DFT results

According to r²SCAN, Bi$_{24}$O$_{32}$(BO$_{4}$)(BO$_{3}$) (space group R3) has a volumetric mass density of 9.05 g cm⁻³, a decomposition energy ΔE$_{d}$ (compound minus competing phases) of 18 meV/atom and a cohesive energy (E$_{coh}$) of 4.11 eV atom⁻¹.

According to r²SCAN, HfNb$_{8}$WC$_{8}$H$_{2}$ (space group Cm) has a K$_{0}$ of 266 GPa.

According to r²SCAN, Sr$_{2}$LaVO$_{3}$N$_{2}$ (space group P2$_{1}$/c) has a K$_{0}$ of 87 GPa.

At the HSE level, half-Heusler NbRuSb shows a calculated min. direct gap of 2.33 eV and a calculated E$_{gap}$ with SO coupling of 1.00 eV.

At the a hybrid's calculation of manganese's light (HSE06 ΔSCF on r2SCAN+U's structure, scaled to measurement) level, Sr2Ca4OF10 (space group R-3m) (ion: Mn2+) shows a luminescence energy of divalent manganese of 2.45 eV.

At the r2SCAN+rVV10 level, Zr2HTe (space group P4/nmm) shows a net magnetization of 0.0 μ_B/atom.

At the r²SCAN level, SrZr$_{3}$C$_{2}$N$_{2}$ (space group R-3m) shows a rigidity modulus of 141 GPa and a tensile modulus of 340 GPa.

According to r²SCAN, RbYO$_{2}$ (space group R-3m) has a K$_{0}$ of 88 GPa.

At the r²SCAN level, Ca3CdSe4 (space group I4/mmm) shows an electronic part of the relative permittivity at the r²SCAN level of 6.19.

According to DD-RSH-CAM with spin-orbit coupling, (AsH$_{3}$)(H$_{2}$S)$_{3}$(As$_{4}$S$_{4}$)$_{4}$ (space group P1) has a calculated bandgap difference (lowest direct − fundamental, DD-RSH-CAM) of 0.02 eV.

At the r²SCAN level, Hf$_{15}$MoC$_{16}$ (space group P6$_{3}$/mmc) shows a rigidity modulus of 197 GPa and a tensile modulus of 469 GPa.

According to r²SCAN, Zr$_{36}$In$_{18}$N$_{19}$ (space group P3m1) has an average volume per atom of 17 Å³ per atom.